Computed values

[PBEsol] diamond cubic Si (space group Fd-3m, no. 227), substitutional P atom, 3.12% P: lattice constant a = 5.419 Å, mean distance from the doped site to its 4 nearest neighbours = 2.331 Å, change in volume per atom = -0.876 %
[PBEsol] Hf4ZrN5 (space group C2/m, no. 12), H substitutional on N (site 3 of 3), 1 in 15: lattice constant a = 5.508 Å, lattice constant b = 3.178 Å, lattice constant c = 13.17 Å, mean distance from the doped site to its 6 nearest neighbours = 2.273 Å, change in volume per atom = -0.061 %
[PBEsol] willemite-II Si3N4 (space group I-43d, no. 220), C substitutional on N, 1 in 16: lattice constant a = 6.483 Å, mean distance from the doped site to its 3 nearest neighbours = 1.823 Å, change in volume per atom = 1.198 %
[r²SCAN] thiogallate-type CdAl2Se4, Au substitutional on Cd, 1 in 5: lattice constant a = 5.842 Å, lattice constant c = 10.63 Å, mean distance from the doped site to its 4 nearest neighbours = 2.584 Å, change in volume per atom = -0.498 %
[PBE] nadorite (PbSbO2Cl): lattice constant a = 5.690 Å, lattice constant b = 12.56 Å, lattice constant c = 5.516 Å, density = 6.678 g/cm³, mean distance to the nearest neighbour = 2.422 Å, shortest distance between two atoms = 2.131 Å [expt.: a = 5.603, b = 12.245, c = 5.448 Å (diffraction, on the paper's own axes), density 7.072 g/cm³ (nadorite, calculated from X-ray cell)]
[PBE] rock-salt TiN (space group Fm-3m, no. 225): lattice constant a = 4.249 Å [expt.: a = 4.24 Å (cubic, 298 K)]
[r²SCAN] B2 ScAl (space group Pm-3m), Hf substituting for Sc, 1 in 16: lattice constant a = 3.368 Å, mean distance from the doped site to its 8 nearest neighbours = 2.910 Å, change in volume per atom = -0.334 %
[PBE] PdAu (space group R-3m), Fe substituting for Pd, 1 in 16: lattice constant a = 2.871 Å, lattice constant c = 13.87 Å, mean distance from the doped site to its 12 nearest neighbours = 2.827 Å, change in volume per atom = -0.403 %
[PBE] delta-MoN (space group P63mc, no. 186): lattice constant a = 5.745 Å, lattice constant c = 5.672 Å [expt.: a = 5.725, c = 5.608 Å (hexagonal, superstructure cell with doubled axes)]
[PBEsol] BaInBO3F2 (space group P-62c, no. 190), Be substitutional on B, 1 in 6: lattice constant a = 5.025 Å, lattice constant c = 9.644 Å, mean distance from the doped site to its 3 nearest neighbours = 1.531 Å, change in volume per atom = 0.451 %
[PBE] AlGaAs2 (space group I-4m2, no. 119), Si substitutional on Al, 1 in 8: lattice constant a = 8.165 Å, lattice constant c = 11.46 Å, mean distance from the doped site to its 4 nearest neighbours = 2.444 Å, change in volume per atom = 0.350 %
[PBE+D3(BJ)] α-Bi2Se3: lattice constant a = 4.148 Å, lattice constant c = 28.30 Å, density = 7.736 g/cm³, mean distance to the nearest neighbour = 2.903 Å, mean distance from Se to its 3 nearest neighbours = 2.930 Å [expt.: a = 4.129, c = 28.6 Å (C33), density 7500 kg/m³, or 7.5 g/cm³]
[PBEsol] Si3C2Ge (space group P3m1): lattice constant a = 3.273 Å, lattice constant c = 8.902 Å
[PBE] perovskite YTiO3 (space group Pnma, no. 62): lattice constant a = 5.701 Å, lattice constant b = 7.682 Å, lattice constant c = 5.332 Å, density = 5.256 g/cm³, mean distance to the nearest neighbour = 2.084 Å, shortest distance between two atoms = 2.044 Å [expt.: a = 5.679 Å (293 K, diffraction, on the paper's own axes)]
[PBE+D3(BJ)] HfZrTi2S8 (space group P2/m), Sb substituting for Ti (site 1 of 2), 1 in 4: lattice constant a = 6.163 Å, lattice constant b = 3.558 Å, lattice constant c = 11.28 Å, mean distance from the doped site to its 6 nearest neighbours = 2.562 Å, change in volume per atom = 3.521 %
[PBE] Hf2S (space group P63/mmc), Zr substituting for Hf, 1 in 16: lattice constant a = 3.387 Å, lattice constant c = 11.79 Å, mean distance from the doped site to its 3 nearest neighbours = 2.636 Å, change in volume per atom = 0.304 %
[r²SCAN] InGaAs2 (space group P3m1): lattice constant a = 4.151 Å, lattice constant c = 6.864 Å, density = 5.421 g/cm³, mean distance to the nearest neighbour = 2.506 Å, shortest distance between two atoms = 2.457 Å
[LDA] FePt2Ni (space group P4/mmm), Cu substituting for Ni, 1 in 8 (remark: not the ground state): lattice constant a = 3.788 Å, lattice constant c = 3.588 Å, mean distance from the doped site to its 12 nearest neighbours = 2.645 Å, change in volume per atom = 0.251 %
[PBE] Hf2NbN3 (space group P-3m1), Sb substituting for Nb, 1 in 4: lattice constant a = 3.217 Å, lattice constant c = 7.849 Å, mean distance from the doped site to its 6 nearest neighbours = 2.312 Å, change in volume per atom = 3.060 %
[r²SCAN] Y3TiO6 (space group P-62m): lattice constant a = 6.830 Å, lattice constant c = 4.236 Å
[PBE] Cu2InGaSe4 (space group I-4, no. 82), Si substitutional on Ga, 1 in 4: lattice constant a = 5.778 Å, lattice constant c = 11.56 Å, mean distance from the doped site to its 4 nearest neighbours = 2.450 Å, change in volume per atom = 0.191 %
[PBEsol] Bi3SbSe3Te3, ultrathin sheet: lattice constant a = 4.200 Å, lattice constant b = 7.288 Å, mean distance to the nearest neighbour = 2.915 Å, height between the outermost atoms = 7.438 Å, mean distance from Bi to its 6 nearest neighbours = 3.055 Å
[LDA] Nb4AsP3 (space group Cm), Si substituting for P (site 2 of 3), under +1% of biaxial strain in the (001) plane ({101} on the underlying tetragonal axes), 1 in 9: lattice constant a = 11.90 Å, lattice constant b = 3.350 Å, lattice constant c = 6.672 Å, mean distance from the doped site to its 6 nearest neighbours = 2.557 Å, change in volume per atom = 0.420 %
[LDA] CuS2 (space group Pa-3): lattice constant a = 5.657 Å, density = 4.683 g/cm³, mean distance to the nearest neighbour = 2.149 Å, shortest distance between two atoms = 2.028 Å [expt.: a = 5.79 Å (cubic, synthesised at high pressure), density 4.24 g/cm³ (pyrite type)]
[PBE] NaCl-type InTe: lattice constant a = 6.281 Å, density = 6.499 g/cm³, mean distance to the nearest neighbour = 3.140 Å, shortest distance between two atoms = 3.140 Å [expt.: a = 6.154 Å (NaCl type, metastable, retained from high pressure, X-ray powder diffraction); InTe (tetragonal, I4/mcm): density 6.29 g/cm³]
[r²SCAN] BaPd2As2 (space group P4/mmm, no. 123): lattice constant a = 4.375 Å, lattice constant c = 5.815 Å [expt.: a = 4.344, c = 5.754 Å (CeMg2Si2-type, primitive tetragonal, powder XRD)]
[LDA] PdNiSi2 (space group Pmn21, no. 31): lattice constant a = 3.376 Å, lattice constant b = 5.330 Å, lattice constant c = 5.775 Å, density = 7.072 g/cm³, mean distance to the nearest neighbour = 2.314 Å, shortest distance between two atoms = 2.312 Å
[r²SCAN] ZrTi3N4 (space group C2/m): lattice constant a = 5.301 Å, lattice constant b = 3.062 Å, lattice constant c = 10.17 Å, density = 5.940 g/cm³, mean distance to the nearest neighbour = 2.149 Å, mean distance from Zr to its 6 nearest neighbours = 2.255 Å
[r²SCAN] NaAlI4 (space group Pnma, no. 62): lattice constant a = 14.91 Å, lattice constant b = 8.220 Å, lattice constant c = 8.235 Å [expt.: a = 15.051, b = 8.13, c = 8.098 Å (diffraction, on the paper's own axes)]
[PBE] Na (space group Pm-3n, no. 223) (remark: doubtful): lattice constant a = 6.690 Å, mean distance to the nearest neighbour = 3.444 Å, shortest distance between two atoms = 3.345 Å
[PBE] CaPtO3 (space group Cmcm, no. 63): lattice constant a = 3.183 Å, lattice constant b = 9.994 Å, lattice constant c = 7.426 Å [expt.: a = 3.126, b = 9.92, c = 7.351 Å (diffraction, on the paper's own axes)]
[PBEsol] Ga3AlN4 (space group P-43m): lattice constant a = 4.468 Å